Calculated properties

PBE+D3(BJ) gives As2Se3 [C2/m] (+1% uniaxial strain along [001]) an a of 13.21 Å, a cell parameter along the b axis of 3.740 Å, a cell length c of 9.369 Å, a density ρ of 5.583 g cm⁻³, an average nearest-neighbor distance of 2.537 Å and a minimum first-shell distance around As of 2.464 Å. Measurements on As2Se3 (C2/m) find a = 13.37, b = 3.73, c = 9.31 Å (powder, diffraction, on the paper's own axes). Measurements on unstrained As2Se3 (amorphous, glass) find a density of 4.64 g/cm³.
DFT-PBE gives cubic Rb4Br3Cl [Pm-3m, No. 221] (remark: without LO-TO splitting) a maximum zone-center phonon frequency (no LO-TO splitting) of 89 1/cm.
DFT-r2SCAN predicts that rhombohedral PtIr3Sn4 [R3, No. 146] has an electronic density of states at the Fermi level N(EF) of 0.424 states/eV per atom.
rVV10 gives trigonal ScVBr6 [P-31m, No. 162] (+2% strain along the [1-100] axis, no transverse cell relaxation) an average nearest-neighbor distance of 2.588 Å, a minimum first-shell distance around V of 2.574 Å and a maximum first-shell bond length around vanadium of 2.577 Å.